First-principles data

Compound	Space group	System	Functional	Remark	Average volume per atom [Å³ per atom]	measured
Tl2O2FI	Pmm2	-	r²SCAN+D3(BJ)	-	19.9	-
ilmenite NiTiO$_3$	R$\bar{3}$	-	PBEsol	not the ground state	9.8	volume = 10.08 Å³/atom (diffraction)
Al$_8$Pt$_3$Ni	Pm$\bar{3}$m	-	PBEsol	-	16.5	-
Cu$_2$PtNiSr$_4$P$_4$	Imm2	-	GAM	-	21.2	-
AuGaTe2	P1	-	rVV10	-	30.5	-
NbMgI$_4$	R$\bar{3}$m	-	r²SCAN+D3(BJ)	-	31.6	-
InGa2AlSb4	P3m1	-	r²SCAN+D3(BJ)	-	30.1	-
AlAgCOCl$_4$	P$\bar{1}$	-	r²SCAN+D3(BJ)	-	24.0	-
Sr3CaSO3	Pm-3m	-	MACE-MPA-0 (machine-learned potential)	-	19.8	-
ordered Sn$_{0.5}$Ge$_{0.5}$Se$_{0.5}$Te$_{0.5}$	R3m	-3% biaxial strain in the (0001) plane	PET-OMAD-S (machine-learned potential)	-	25.8	-
Al$_5$RhLa	P4/mmm	-	r²SCAN+SOC	-	19.3	-
HfS3	P21/m	-	r²SCAN+D3(BJ)	-	20.2	-